{"formula": "RhAl", "sg": "Pm-3m", "lab value": "formation enthalpy = -212.7 kJ/mol (powder, direct synthesis calorimetry)", "xc": "r2SCAN+rVV10 on rescaled r2SCAN geometries", "formation energy per atom [eV/atom]": -1.16}
{"formula": "gas-phase reaction GeF4(py) → GeF4 + pyridine", "case": "py: pyridine", "xc": "a collision-limit estimate on PBE0-D3(BJ)", "remark": "not checked against measurements", "upper bound on log10(k∞/s⁻¹) at 200 °C": 9.2, "upper bound on log10(k∞/s⁻¹) at 300 °C": 10.7, "upper bound on log10(k∞/s⁻¹) at 400 °C": 11.7}
{"formula": "the aqueous cleavage of the Hf-O bond of Hf(OH)3-OHf(OH)3 (a cluster model of HfO2) by F⁻", "case": "3 further explicit waters, etchant at 1 mol/L, a path on which the metal first binds the new group", "xc": "PBE0-D3(BJ)/SMD//B3LYP-D4", "remark": "this method missed its lab check; the metal has fewer neighbors than in many solids, so may react far more easily than its film; the metal may hold too few waters; ωB97M-V's barriers on metals are below measured ones; forms with a further bridge, which can be much lower, were left out", "largest free energy barrier at 25 °C measured from the reactants or any preceding minimum [kJ/mol]": 44.3, "decadic logarithm of the Eyring–Polanyi rate per bond in s⁻¹ at 25 °C with etchant at 1 mol dm⁻³": 5.0}
{"formula": "loss of Br⁻ from IrBr₃ on gas-phase electron attachment to leave neutral IrBr₂", "xc": "CCSD(T)//ωB97X-D3(BJ)", "remark": "not checked against measurements", "thermodynamic energy threshold E_thr at 0 K [eV]": -1.25}